- GaAl3N4 (space group P3m1): PBE0 calculated band gap 5.43 eV; vs measured: Al0.75Ga0.25N (alloy, wurtzite, P63mc): band gap 5.25 eV (film, 300 K, deep-UV photoluminescence)
- TiNiSi (space group F-43m), at 15 GPa: BLYP calculated smallest direct gap 1.327 eV
- Ge3Si (space group P-4m2), +3% biaxial strain in the (001) plane, other dimensions held: GFN1-xTB (tight binding) energy relative to the unstrained cell 19.81 meV/atom, mean in-plane stress, positive in tension 4.079 GPa
- matlockite-type BaFI (space group P4/nmm): DFT (PBEsol) (remark: without LO-TO splitting) highest zone-center phonon frequency 245 cm-1
- B3 ZnO: HSE06@PBE calculated band gap 2.44 eV; vs measured: band gap 3.27 eV (zinc blende)
- cubic GaAs, biaxial ε_∥ = -4.5%, (001) plane: MS2 volume 21.4 Å³/atom; vs measured: unstrained GaAs (F-43m): volume 22.59 Å³/atom (diffraction)
- hexagonal ZnS, at 5 GPa: DFT (PBEsol) hole mass (harmonic mean over directions) 0.438 m_e, shear modulus (Hill average) 32.63 GPa, Young's modulus (Hill average) 88.26 GPa, elastic constant C11 145.3 GPa, elastic constant C12 81.81 GPa; vs measured: ZnS (P63mc) at ambient pressure: hole mass 0.49 m_e (in the basal plane, top), shear modulus 33.3 GPa (single crystal), Young's modulus 87.3 GPa (single crystal), C11 131.2 GPa, C12 59 GPa (single crystal, ultrasonic)
- IrAl3 (space group P63/mmc), biaxial ε_∥ = -4.5%, (0001) plane: RPBE volume 14.6 Å³/atom
- WTaN2 (space group P3m1): optB86b-vdW calculated band gap 0.00 eV
- TiNbC2 (space group P-3m1): MACE-MPA-0 (machine-learned potential) shear modulus (Hill average) 115.9 GPa, Young's modulus (Hill average) 302.6 GPa, elastic constant C11 401.6 GPa, elastic constant C12 170.4 GPa, elastic constant C13 176.4 GPa, elastic constant C33 491.3 GPa
- NaPb (space group P4/mmm): PET-OMAD-S (machine-learned potential) lowest optical phonon at the zone centre (negative if imaginary) 102.7 cm⁻¹
- AlB2-type TiB2 (space group P6/mmm), +2% equibiaxial strain in (0001), other strain components zero: r2SCAN meta-GGA (remark: without LO-TO splitting) highest zone-center phonon frequency 809 cm-1
- NaCl-type BaS, biaxial ε_∥ = +0.75%, (111) plane: DFT (PBEsol) energy relative to the unstrained cell 0.635 meV/atom, mean in-plane stress, positive in tension 0.534 GPa
- antifluorite Na2S: PET-OMat-S (machine-learned potential) mean lattice thermal conductivity at 300 K 4.509 W/(m K), mean lattice thermal conductivity at 300 K with a single isotope of each element 4.518 W/(m K)
- Mg2H3F (space group Imma): DFT (PBE) hole mass (harmonic mean over directions) 1.164 m_e, energy of mixing from MgF2 and MgH2 in the P42/mnm structure 19.35 meV/atom
- w-BN (space group P63mc), at 6 GPa: DFT (PBEsol) (remark: without LO-TO splitting) highest zone-center phonon frequency 1128 cm-1; vs measured: BN (hexagonal, P63/mmc) at ambient pressure: highest zone-centre phonon 1370 cm⁻¹ (Lorentz oscillator parameters from literature infrared data)